Calculated properties

RbFe2SeS2 (Cmcm)
functional: r2SCAN
enthalpy of formation: -0.88 eV atom⁻¹

Mn₂WAl (Fm-3m)
functional: r2SCAN
enthalpy of formation: -0.08 eV atom⁻¹

Lu₂PtSn (Fm-3m)
functional: PBE
enthalpy of formation: -0.81 eV atom⁻¹

Ta₃W₃B₂P₄ (Amm2), nonmagnetic calculation
functional: PBE
enthalpy of formation: -0.62 eV atom⁻¹

SrFe₂O₄ (P-31m)
functional: r2SCAN
enthalpy of formation: -2.14 eV atom⁻¹

Cu₅Ni₃O₈ (R-3m)
functional: r2SCAN
enthalpy of formation: -0.86 eV atom⁻¹

ScIr₃B₄ (P6₃/m)
functional: PBE
enthalpy of formation: -0.58 eV atom⁻¹

CuGa₂PN₄ (I-4)
functional: r2SCANh
enthalpy of formation: -0.46 eV atom⁻¹

Ca₃C₄N₂ (P1)
functional: r2SCAN
enthalpy of formation: -0.51 eV atom⁻¹

half-Heusler LiMgBi
functional: r2SCAN+rVV10
enthalpy of formation: -0.35 eV atom⁻¹

Zn₃TeO₆ (zinc orthotellurate) (R-3)
functional: PBE
enthalpy of formation: -1.23 eV atom⁻¹

ReFeP (P-62m), no spin
functional: r2SCAN
enthalpy of formation: -0.24 eV atom⁻¹

PbBiO2Br (Cmcm)
functional: vdW-DF3-opt2
enthalpy of formation: -1.32 eV atom⁻¹

AgMgF5 (Imma)
functional: r2SCAN
enthalpy of formation: -2.26 eV atom⁻¹

NbMoN2 (P63/mmc)
functional: r2SCAN
enthalpy of formation: -0.89 eV atom⁻¹

SrCuBiF (P4/nmm)
functional: r2SCAN
enthalpy of formation: -1.74 eV atom⁻¹

LiMnN₂ (Pna2₁)
functional: r2SCAN
enthalpy of formation: -0.41 eV atom⁻¹

LiSn₂Te₃ (Immm), nonmagnetic calculation
functional: r2SCAN
enthalpy of formation: -0.47 eV atom⁻¹

TlBa2SbO6 (Fm-3m)
functional: PBE
enthalpy of formation: -1.84 eV atom⁻¹

Na₃AlF₆ (sodium hexafluoroaluminate) (R3)
functional: r2SCAN
enthalpy of formation: -3.39 eV atom⁻¹
observed: Na3AlF6 (cryolite, P21/c): formation enthalpy -3318 kJ/mol (298 K)

VOF₂ (vanadium oxydifluoride) (Cc)
functional: r2SCAN+rVV10
enthalpy of formation: -3.01 eV atom⁻¹

LiCaC2N (C2/m)
functional: r2SCAN
enthalpy of formation: -0.43 eV atom⁻¹

WSi₂ (tungsten disilicide) (P6₃/mmc), nonmagnetic calculation
functional: r2SCAN
enthalpy of formation: 0.54 eV atom⁻¹
observed: WSi2 (I4/mmm): formation enthalpy -92.885 kJ/mol, or -0.32089 eV/atom

TaReTe₄ (Pc)
functional: r2SCAN+rVV10
enthalpy of formation: -0.26 eV atom⁻¹

TaV₃Ru₂B₄ (Amm2), nonmagnetic calculation
functional: r2SCAN
enthalpy of formation: -0.66 eV atom⁻¹

GdC₄ (Immm)
functional: r2SCAN
enthalpy of formation: -0.07 eV atom⁻¹

Cs₃Fe₂Cl₇F₂ (C2)
functional: r2SCAN+U+rVV10
enthalpy of formation: -1.91 eV atom⁻¹

PON (phosphorus oxynitride) (Pmn2₁)
functional: r2SCAN
enthalpy of formation: -1.04 eV atom⁻¹
observed: PON (alloy, I-42d): formation enthalpy -371.7 kJ/mol (298 K, high-temperature solution calorimetry in sodium molybdate melt)

BaXeF8 (P1)
functional: r2SCAN
enthalpy of formation: -1.76 eV atom⁻¹

KClO4 (Pnma)
functional: HSE06
enthalpy of formation: -0.63 eV atom⁻¹
observed: formation enthalpy -433.3 kJ/mol (orthorhombic, 298 K)

PaCl4 (I41/amd)
functional: r2SCAN
enthalpy of formation: -2.24 eV atom⁻¹
observed: formation enthalpy -1045 kJ/mol (give or take 0.027, at 298 K, from enthalpies of solution)

Li₂BaSiSe₄ (I-42m)
functional: r2SCAN+rVV10
enthalpy of formation: -1.42 eV atom⁻¹